Calculated properties

Calculations on Cs$_{4}$P$_{2}$Se$_{9}$ (C2/c, #15) with DFT-r2SCAN yield a calculated least direct gap of 1.86 eV.
Calculations on the (012) facet of Y-Pd-Au compound YPdAu$_{2}$ (Pmmn, #59) with DFT-r2SCAN yield a surface energy of 1.26 J/m2.
With DFT-r2SCAN, we obtain for Zn$_{3}$TeSe$_{2}$ (Cc, #9) a lattice thermal conductivity along a at 300 K by the Boltzmann equation in r2SCAN of 11.31 W/(m K), a lattice thermal conductivity along b at 300 K by the Boltzmann equation in r2SCAN of 10.04 W/(m K), a lattice thermal conductivity along c at 300 K by the Boltzmann equation in r2SCAN of 11.28 W/(m K), a free path beyond which half of the heat is carried at 300 K by the Boltzmann equation in r2SCAN of 134.2 nm, a mean lattice thermal conductivity with one isotope of each element at 300 K by the Boltzmann equation in r2SCAN of 11.21 W/(m K) and a share of the heat-carrying phonons' scattering that is by four-phonon collisions at 300 K by the Boltzmann equation in r2SCAN of 14.4 %.
With DFT-r2SCAN, we obtain for NbW$_{4}$Si$_{10}$ (niobium tungsten silicide) (I4/mmm, #139) a width of the hyperbolic range of photon energy of 0.00 eV, a chroma C* of 5, a lightness L* of 74.3, a redness a* of 0.00, a yellowness b* of -5 and a least plasma energy over polarisations of 2.30 eV.
Calculations on CuInSnSe$_{4}$ (copper indium tin selenide) (I$\bar{4}$, #82) with DFT-HSE06 yield a lattice thermal conductivity in its best direction at 300 K by the Boltzmann equation in HSE06 of 5.87 W/(m K).
Calculations on the Mn-Ga-Al compound MnGaAl$_{3}$ (Imma, #74) with DFT-r2SCAN yield a volume of 15.8 Å³/atom.
Calculations on the La-Cu compound La$_{3}$Cu$_{2}$ (I4/mmm, #139) with DFT-r2SCAN yield a density of 6.67 g/cm³, an energy above competing phases of 43 meV/atom, a cohesive energy of 4.01 eV/atom and a states at Fermi level of 0.89 per eV per atom.
Calculations on Cs$_{2}$NaSbBr$_{6}$ (110) (Fm$\bar{3}$m, #225) with r2SCAN+rVV10 yield a surface energy of 0.24 J/m2.
Calculations on fcc nickel with phonons alone in PBEsol, with the spins held in order, at 300 K yield a phonon-limited resistivity at 300 K of 1.68 μΩ cm and a phonon-limited mean free path of electrons at 300 K of 70.7 nm. When Ni (Fm-3m) is measured, the resistivity is 6.8 μΩ cm (pure).
Calculations on Sc$_{8}$C$_{2}$N$_{3}$ (C2/m, #12) with r2SCAN, quasi-harmonic to first order yield a mean linear thermal expansion at 300 K by r2SCAN of 8.0 10⁻⁶/K, a mean linear thermal expansion from 300 to 1000 K by r2SCAN of 9.4 10⁻⁶/K, a mean Grüneisen parameter at 300 K by r2SCAN of 1.29 and a thermal pressure coefficient at 300 K by r2SCAN of 2.88 MPa/K.
With r2SCAN+rVV10, we obtain for rhombohedral dibismuth tritelluride (temperature: 300, grain: 20) a lattice thermal conductivity in its best direction at 300 K by the Boltzmann equation in r2SCAN of 2.21 W/(m K), a mean lattice thermal conductivity with one isotope of each element at 300 K by the Boltzmann equation in r2SCAN of 1.73 W/(m K), a share of the heat-carrying phonons' scattering that is by four-phonon collisions at 300 K by the Boltzmann equation in r2SCAN of 8.9 %, a free path beyond which half of the heat is carried at 300 K by the Boltzmann equation in r2SCAN of 24.2 nm, a lattice thermal conductivity along a at 300 K by the Boltzmann equation in r2SCAN of 2.21 W/(m K) and a lattice thermal conductivity along b at 300 K by the Boltzmann equation in r2SCAN of 2.21 W/(m K). When it is measured, the thermal conductivity is 0.015 W/(cm K) (in the basal plane, 298 K).
With r2SCAN, with independent particles, we obtain for Fe$_{2}$Co$_{2}$Ge (iron cobalt germanide) (R$\bar{3}$m, #166) a film's extinction coefficient k at 193 nm of 1.84 and a film's refractive index n at 193 nm of 1.92.
Calculations on the Ca-Pd compound Ca$_{2}$Pd$_{3}$ (R$\bar{3}$m, #166) (spin-orbit: if heavy) with linear response in r2SCAN yield an electron-phonon coupling λ of 0.28.
With DFT-r2SCAN, we obtain for Li$_{2}$HfN$_{2}$ (lithium hafnium nitride) (P$\bar{3}$m1, #164) a calculated band gap of 2.28 eV.
With DD-RSH-CAM with spin-orbit coupling, we obtain for ScInS$_{3}$ (scandium indium sulfide) (I4$_{1}$/amd, #141) a calculated band gap of 2.86 eV.
With DFT-r2SCAN, we obtain for the (110) surface of LaZnGa3 (I4mm) a surface energy of 0.99 J/m2.
Calculations on HfTaSe (hafnium tantalum selenide) (P4/nmm, #129) (spin-orbit: if heavy) with Ziman's formula (on r2SCAN's electron-phonon coupling, with PBEsol's spin-orbit correction) yield a rise of the phonon-limited resistivity with temperature at 300 K in r2SCAN, with any correction for spin-orbit coupling of 0.353 % per K.
Calculations on NaTaN$_{2}$ (sodium tantalum nitride) (R$\bar{3}$m, #166) with DFT-HSE06 yield a net moment of 0.00 μB/atom.
Calculations on KC$_{2}$N$_{3}$ (potassium dicyanamide) (P2$_{1}$/c, #14) with DFT-r2SCAN yield a volume of 15.2 Å³/atom. In experiments on it, the volume is 17.37 Å³/atom (diffraction).
Calculations on HgCdTeS (R3m, #160) with r2SCAN+rVV10 yield a bulk modulus of 50 GPa.
With r2SCAN+rVV10, we obtain for the In-Sn-Bi compound InSnBi (I4$_{1}$md, #109) a shear modulus of 16 GPa and a Young's modulus of 42 GPa.
With Meep, on r2SCAN, we obtain for the Mg-Pd compound MgPd$_{4}$ (I4/m, #87) a wire-grid extinction ratio at 365 nm of 24.4 dB and a wire-grid transmittance at 365 nm of 66 %.
With Boltzmann equation in the hybrid HSE06, we obtain for zircon-type gadolinium orthovanadate (remark: without scattering by spins) a ratio of the best direction's lattice thermal conductivity to the worst's at 300 K by the Boltzmann equation in HSE06 of 1.26, a lattice thermal conductivity in its worst direction at 300 K by the Boltzmann equation in HSE06 of 7.07 W/(m K) and a mean lattice thermal conductivity in HSE06 at 300 K of 7.7 W/(m K). In experiments on it, the thermal conductivity is 9.9 W/(m K) (zircon, single crystal, along a, 300 K, undoped).
Calculations on Nb$_{2}$PdTe$_{6}$ (niobium palladium telluride) (C2/m, #12) with r2SCAN+rVV10 yield a net moment of 0.00 μB/atom.